Al3Ga3PAs5 (space group R3) was studied in DFT-PBEsol, where its electron effective mass equals 0.09 electron masses. Within DFT-PBEsol, Au2Ag3 (space group R-3m) (remark: without LO-TO splitting) is found to have a highest zone-center phonon of 171 cm⁻¹. Within DFT (r2SCAN), Zr2Ir2CoNiAl2 (space group P-4m2) is found to have a lattice constant a of 4.399 Å and a lattice constant c of 6.252 Å. Within MACE-MPA-0 (machine-learned potential), YRhPO (space group P4/nmm) is found to have a lowest optical phonon at the zone centre (negative if imaginary) of 42.98 cm⁻¹. Within hybrid DFT (HSE06), SrNi2Al9 (space group P6/mmm) is found to have a density of states within about 0.4 eV of the Fermi level of 0.290 states/eV per atom. Within DFT (LDA), Cu5Zn2Al (space group I4/mmm) (remark: doubtful: it includes the strain energy of another functional's geometry) is found to have a formation energy of -0.2 eV per atom. A Zr dopant on a Hf site in Hf2CrB6 (space group P-31m) (1 in 6) was studied in DFT (r2SCAN), where its density of states within about 0.4 eV of the Fermi level equals 0.205 states/eV per atom, its spin polarisation near the Fermi level equals 57.38 %, its net spin moment of the cell equals 6.696 μB and its largest spin moment on one atom equals 2.413 μB. A 2D form of PbAt2 (space group R-3m) (3 layers) was studied in HLE17, where its electron affinity equals 4.6 eV. Within DFT-PBEsol, Ti4NiPt (space group P4/mmm) is found to have a bulk modulus of 164 GPa. Within hybrid DFT (HSE06), a Cr dopant on a Fe site in ZrFeZn4 (space group F-43m) (1 in 4) (remark: doubtful: the moment doesn't fit the electron count, so bands are partly filled on this k-mesh) is found to have a calculated gap between filled and empty levels of 0.000 eV, a net spin moment of the cell of 5.5 μB and a largest spin moment on one atom of 3.333 μB. The neutral O interstitial in MnGa4Al (space group I4/mcm) (24-atom cell) was studied in MS1, where its density of states within about 0.4 eV of the Fermi level equals 0.431 states/eV per atom, its spin polarisation near the Fermi level equals -16.79 % and its largest spin moment on one atom equals 1.854 μB. Within rev-vdW-DF2, GaAlS2Se (space group Cmc21) (remark: doubtful) is found to have a hole mass (harmonic mean over directions) of 0.784 m_e. Within DFT-PBEsol, Sn2AsTe (space group R3m) is found to have a density of states within about 0.4 eV of the Fermi level of 0.402 states/eV per atom. Sc2Ni3Zn (space group P63/mmc) was studied in DFT (LDA), where its density of states within about 0.4 eV of the Fermi level equals 0.675 states/eV per atom. Ni3Sn2 (space group R-3m) was studied in SevenNet-l3i5 (machine-learned potential) (remark: without LO-TO splitting), where its highest zone-center phonon equals 249 cm⁻¹. Within r2SCAN+D3(BJ)-ATM, the (0001) surface of Ti2Pd2Sn (space group R-3m) (9.5 Å film) is found to have a density of states within about 0.2 eV of the Fermi level of 0.532 states/eV per atom, a spin polarisation near the Fermi level of 32.83 % and a largest spin moment on one atom of 0.820 μB. Within rVV10, Pb substituting for Sb in SbAs3Te6 (space group P21/m) (1 in 4) is found to have a substitution energy of -0.2 eV. Within DFT-PBEsol, Zn3STe2 (space group Imm2) is found to have a bulk modulus of 57 GPa. Within DFT (r2SCAN), Ga substituting for Zn in Mg6ZnAl (space group C2/m) (1 in 4) is found to have a density of states within about 0.4 eV of the Fermi level of 0.344 states/eV per atom. Within SG4, TiTa4W5 (space group P4/mmm) (remark: doubtful: it includes the strain energy of another functional's geometry) is found to have a formation energy of -0.1 eV per atom. A neutral vacant Al site (site 4 of 4) in Ga3Al4P6As (space group R3m) (42-atom cell, from the pure elements) was studied in WC (remark: doubtful: it includes the strain energy of another functional's geometry), where its formation energy equals 5.1 eV. As measured, Sr (Fm-3m) has a volume of 56.32 Å³/atom (diffraction). bcc strontium was studied in DFT-PBEsol, where its volume equals 51 Å³ per atom. Within DFT-PBEsol, the (101) surface of Hf5Mn4Fe (space group P4/mmm) (12.2 Å film) (remark: doubtful) is found to have a magnetic moment of 0.5 μB per atom. Rb substituting for Sr in Sr2CaO3 (space group P-3m1) (1 in 8) was studied in PET-OMat-S (machine-learned potential), where its substitution energy equals 4.6 eV.